DFT results

SbSnPS6 (R3) / GGA-PBEsol / average volume per atom 20.7 Å3/atom
BaMgAg2V2O8 (P-3), -0.8% uniaxial strain along [0001] / HSE / average volume per atom 13.6 Å3/atom
C8H18N4O6 (P21/c), at 1 GPa / r2SCAN+D3(BJ) / average volume per atom 7.6 Å3/atom [observed: C8H18N4O6 (P21/c) at ambient pressure: volume 8.67 Å³/atom (100 K, diffraction)]
Ti2Fe2Rh2ZnAl (P-4m2) / BEEF-vdW / average volume per atom 13.4 Å3/atom
NiPt (Amm2) / CHGNet 0.3.0 (machine-learned potential) / average volume per atom 13.4 Å3/atom
skippenite (Bi2Se2Te) / PET-MAD-S 1.6+D3(BJ) (machine-learned potential) / average volume per atom 30.7 Å3/atom [observed: volume 29.43 Å³/atom (diffraction)]
BeCu2GeS4 (I-4) / PET-OMat-S (machine-learned potential) / average volume per atom 17.5 Å3/atom
In7N3Sb2As2 (P1) / r²SCAN / average volume per atom 23.3 Å3/atom
HfZrTa2NbC5 (Imm2) / GGA-PBEsol / average volume per atom 11.5 Å3/atom
Li9NTe3 (Pm-3m) / WC / average volume per atom 17.4 Å3/atom
YOF (P63/mmc) / SevenNet-0 (machine-learned potential) / average volume per atom 14.1 Å3/atom [observed: YOF (R-3m): volume 13.10 Å³/atom (diffraction)]
SbTeSe4 (C2/m) / rev-vdW-DF2 / average volume per atom 27.0 Å3/atom
Na5HF4 (C2/m), +0.5% biaxial strain in the (010) plane / PET-OMAD-S+D3(BJ) (machine-learned potential) / average volume per atom 12.2 Å3/atom
Ba2Ag2ZnO2Se2 (I4/mmm) / GGA-PBEsol / average volume per atom 19.3 Å3/atom
MgCd2Hg2Te5 (C2/m), at 2 GPa / SevenNet-l3i5 (machine-learned potential) / average volume per atom 27.8 Å3/atom
CoPt2 (I4/mmm) / EAM (force field) / average volume per atom 13.6 Å3/atom
ScAuGa (P-62m) / r²SCAN / average volume per atom 18.2 Å3/atom
Ta2Nb9 (C2/m), +4.5% uniaxial deformation along [001] / GGA-PBEsol / average volume per atom 17.6 Å3/atom
IrRu5 (Cmmm), at 9 GPa / MACE-MPA-0 (machine-learned potential) / average volume per atom 13.8 Å3/atom
hexagonal WSi2 (P6222), -1% uniaxial deformation along [0001] / GGA-PBEsol / average volume per atom 13.3 Å3/atom [observed: unstrained WSi2 (I4/mmm): volume 13.48 Å³/atom (diffraction)]
ZrPtS4 (P2/m), under biaxial strain of +1% in the (100) plane / rev-vdW-DF2 / average volume per atom 20.6 Å3/atom
SiO2 (P21/c), under biaxial strain of -1.5% in the (100) plane / r²SCAN / average volume per atom 15.4 Å3/atom [observed: unstrained SiO2 (P3221): volume 12.56 Å³/atom (diffraction)]
BeCu2SiS4 (Aem2) / DFT-LDA / average volume per atom 15.8 Å3/atom
TaMoRu2Ni2Si6 (Cm), +3% uniaxial deformation along [001] / PET-OMAD-S (machine-learned potential) / average volume per atom 14.8 Å3/atom
Ti2GaC (R3m), -1% uniaxial strain along [1-100] / r²SCAN / average volume per atom 13.5 Å3/atom
AuAlTeSe (P4mm) / GGA-PBEsol / average volume per atom 21.7 Å3/atom
FeRhAu (P4/nmm) / r²SCAN (remark: doubtful: it relaxed to a cell whose proportions differ from the given one's by over 8%) / average volume per atom 14.9 Å3/atom
PdNi3Ge2 (P3m1) / PET-OMat-S (machine-learned potential) / average volume per atom 13.0 Å3/atom
Fe14CoCd (Cmmm), under biaxial strain of +2.4% in the (001) plane / GGA-PBEsol / average volume per atom 11.8 Å3/atom
Lu4FeMg3 (P4/mmm) / GAM (remark: doubtful: it relaxed to a cell whose proportions differ from the given one's by over 8%) / average volume per atom 24.3 Å3/atom
C5H12Cl2N4OZn (P-1) / DFT-LDA / average volume per atom 9.5 Å3/atom [observed: volume 11.14 Å³/atom (100 K, diffraction)]
HfPd (P4/nmm), under biaxial strain of -1.5% in the (110) plane / r²SCAN / average volume per atom 17.8 Å3/atom